DFT results

r²SCAN, from the optical spectrum run on NaCaAl4 in F-43m finished: ħω_p (Drude) = 6.48 eV
r²SCAN run on SrBr2O4 in Fddd finished: heat of formation = -0.82 eV/atom
r²SCAN+rVV10 run on RbMgSb in P4/nmm finished: volume per atom = 33.4 Å^3/atom
r²SCAN+D4 run on Ge2Te3Br4 in P-3m1 finished: calculated E_gap = 0.59 eV
r²SCAN's bands fitted to HSE06's (with spin-orbit coupling) run on BaPbTi2O6 in P4mm, temperature: 300, bands: hse06, carriers: holes, doping: 19 finished: Eg used (HSE06+SOC) = 3.03 eV
HSE run on KC2O3F3 in P1 finished: calculated smallest direct gap = 7.81 eV
r²SCAN run on CaHgSn2O6 in Pmn21, temperature: 300 finished: lattice thermal conductivity along the most conductive direction at 300 K (BTE, r2SCAN) = 2.80 W m⁻¹ K⁻¹, lattice contribution to the thermal conductivity along the least conducting axis at 300 K, calculated by solving the BTE with the r²SCAN functional = 2.57 W m⁻¹ K⁻¹, r2SCAN Boltzmann-transport lattice thermal conductivity anisotropy (highest/lowest direction) at 300 K = 1.09, average lattice thermal conductivity κL at 300 K without isotope scattering (Boltzmann transport equation, r2SCAN) = 2.73 W m⁻¹ K⁻¹, mean phonon Γ/ω (r2SCAN, 300 K) = 2.8 %, Wigner coherence term as a fraction of the total lattice thermal conductivity at 300 K (r2SCAN, Boltzmann transport) = 20 %
r²SCAN run on rock-salt tin monotelluride in Fm-3m, no spin finished: volume per atom = 32.3 Å^3/atom; vs expt.: SnTe (Fm-3m): volume = 31.11 Å³/atom (diffraction)